We ran DFT-PBEsol on rhombohedral cesium iridium selenide CsIrSe2 (space group R3m, rhombohedral) and found that its elastic stiffness constant C13 is 35.71 GPa, its elastic stiffness constant C33 is 85.80 GPa, its elastic stiffness constant C44 is 28.74 GPa, its ν_VRH is 0.272, its longitudinal wave velocity of the polycrystalline aggregate is 3.662 km s⁻¹ and its isotropic aggregate VS is 2.050 km s⁻¹. When orthorhombic GeO4Ti (space group Cmmm, orthorhombic) is calculated with PET-OMAD-S (machine-learned potential), the polycrystalline shear modulus in the Voigt-Reuss-Hill approximation is 110.0 GPa, the Young's modulus (Voigt–Reuss–Hill average) is 282.9 GPa, the ν_VRH is 0.286, the longitudinal wave velocity of the polycrystalline aggregate is 8.428 km s⁻¹, the isotropic aggregate VS is 4.617 km s⁻¹ and the Debye temperature from elastic constants is 713.9 K. When monoclinic AgCNS (space group Cm, monoclinic) is calculated with hybrid DFT (HSE06), the calculated band-gap energy is 3.4 eV. Experiment gives AgCNS (C2/c) a band gap of 3.4 eV (powder, nanostructure, diffuse reflectance). When cubic Cu3PSe4 (copper selenophosphate) (space group P-43m, cubic) (+1% biaxial strain in the (001) plane) is calculated with hybrid DFT (HSE06), the cell volume per atom is 21 A^3/atom. Experimentally, unstrained Cu3PSe4 (Pmn21) has a volume of 20.39 Å³/atom (diffraction). We ran SCAN on orthorhombic intermetallic WTiRuNi (space group Pmmm, orthorhombic) and found that its heat of formation is -0.2 eV/atom. We ran vdW-DF3-opt1 on Rh (space group I4/mmm) and found that its calculated band-gap energy is 0.0 eV. As measured, Rh (Fm-3m) has a band gap of 0 eV (a metal, no gap). We ran HSEsol on tetragonal intermetallic SrCaGa (space group P4/nmm, tetragonal) and found that its lowest q = 0 optical phonon frequency ν_opt (minus sign if imaginary) is 66.90 1/cm. We ran PET-OMAD-S (machine-learned potential) on orthorhombic intermetallic W2Ru3Ag3 (space group Amm2, orthorhombic) and found that its heat of formation is 0.4 eV/atom. We ran RPA@r2SCAN on tetragonal calcium silver zinc silicide CaAgZnSi2 (space group I-4m2, tetragonal) and found that its heat of formation is -0.3 eV/atom. When tetragonal CuGeP2 (space group I-42d, tetragonal) is calculated with WC, the density of states N(E) averaged over approximately EF ± 0.2 eV is 0.489 states/eV per atom. When rhombohedral KSnBr3 (potassium tin tribromide) (space group R3c, rhombohedral) is calculated with hybrid DFT (HSE06), the cell volume per atom is 41 A^3/atom. When stannite-type Cu2HgS4Sn (-2% uniaxial strain along [110]) is calculated with PET-OMat-S (machine-learned potential), the strain energy is 1.951 meV atom⁻¹ and the axial stress under uniaxial loading (tensile positive) is -1.446 GPa. When TiIrRhGa (space group I-4m2) is calculated with DFT (r2SCAN), the cell volume per atom is 14 A^3/atom. When trigonal As2O3 (diarsenic trioxide) (space group P31c, trigonal) (at 2.5 GPa) is calculated with hybrid DFT (HSE06), the calculated smallest direct gap is 3.932 eV. When As2O3 (monoclinic, P21/c) at ambient pressure is measured, the band gap is 4.0 eV. When rhombohedral AgIPbSe (space group R3m, rhombohedral) (on the lattice of NaPbSeI) is calculated with PBE0, the calculated band-gap energy is 2.5 eV. When fct CoPt (+2.4% uniaxial strain along [110]) is calculated with DFT-PBEsol, the density of states N(E) averaged over approximately EF ± 0.2 eV is 1.138 states/eV per atom, the avg. Fermi velocity vF is 3.827 10⁵ m/s, the spin polarization near the Fermi level is -62.44 %, the maximum local spin moment is 1.883 Bohr magnetons, the strain energy is 5.444 meV atom⁻¹ and the axial stress under uniaxial loading (tensile positive) is 5.511 GPa. As measured, CoPt (P4/mmm) has an ordered moment of 1.7 μB (for Co, on a powder). We ran HSE03 on trigonal lanthanum copper phosphide LaCu2P2 (space group P-3m1, trigonal) and found that its density of states N(E) averaged over approximately EF ± 0.2 eV is 0.491 states/eV per atom. We ran DFT-PBEsol on trigonal Al2As2GaP (space group P3m1, trigonal) (remark: without LO-TO splitting) and found that its highest optical phonon frequency at Γ is 420 1/cm. We ran RS-DDH on monoclinic strontium calcium lead telluride Sr2CaPbTe4 (space group P2/m, monoclinic) (+1% uniaxial strain along [001]) and found that its calculated smallest direct gap is 2.920 eV. We ran r2SCAN+D4 on trigonal CsHNaP (space group P3m1, trigonal) (at 2 GPa) and found that its cell volume per atom is 25 A^3/atom. We ran DFT-PBEsol on cubic ZnTe (zinc telluride) (space group F-43m, cubic) (+1.5% shear strain between [110] and [001]) and found that its strain energy is 0.626 meV atom⁻¹ and its shearing stress (τ) is 0.486 GPa. We ran DFT (r2SCAN) on tetragonal titanium platinum oxide TiPtO4 (space group I41md, tetragonal) and found that its cell volume per atom is 11 A^3/atom. When Zn2GeSiAs4 (space group I-42m) is calculated with MACE-MPA-0 (machine-learned potential), the polycrystalline shear modulus in the Voigt-Reuss-Hill approximation is 27.40 GPa, the Young's modulus (Voigt–Reuss–Hill average) is 71.91 GPa, the elastic stiffness constant C11 is 82.85 GPa, the elastic stiffness constant C12 is 49.00 GPa, the elastic stiffness constant C13 is 53.08 GPa and the elastic stiffness constant C33 is 103.4 GPa. We ran rVV10 on PS2 (space group C2) (remark: doubtful) and found that its c is 11.57 Å and its lattice angle β of the conventional cell is 124.9 degrees. When tetragonal AsCuIn2Te2 (space group I-4m2, tetragonal) is calculated with r2SCAN+D3(BJ)-ATM (remark: doubtful: the gap is so narrow that the bands may be crossed or inverted), the calculated band-gap energy is 0.1 eV. When rhombohedral ordered SnP0.5As0.5 (space group R3m, rhombohedral) is calculated with TM, the calculated smallest direct gap is 1.306 eV. We ran DFT-PBEsol on tetragonal AlAs2Ga2P (space group I-4m2, tetragonal) and found that its isotropic aggregate VS is 3.183 km s⁻¹ and its Debye temperature from elastic constants is 376.5 K. When tetragonal intermetallic Ti4Zn (space group I4/mmm, tetragonal) (+2.4% biaxial strain in the (100) plane) is calculated with DFT (LDA), the density of states N(E) averaged over approximately EF ± 0.2 eV is 1.320 states/eV per atom. We ran DFT-PBEsol on Nb2P3 (space group P-6m2) and found that its heat of formation is -0.8 eV/atom. When Rb2AuCuSe2 (space group C2/m) (+2% uniaxial strain along [001]) is calculated with DFT-PBEsol, the lowest q = 0 optical phonon frequency ν_opt (minus sign if imaginary) is 22.79 1/cm, the ε∞ (isotropic average) is 4.981 and the zero-frequency electronic refractive index (directional average) is 2.232. When MoCo (space group P4/mmm) (-1% biaxial strain in the (001) plane) is calculated with BEEF-vdW, the cell volume per atom is 13 A^3/atom. We ran SG4 on tetragonal Cu2GeTe4Zn (space group I-42m, tetragonal) and found that its cell volume per atom is 27 A^3/atom.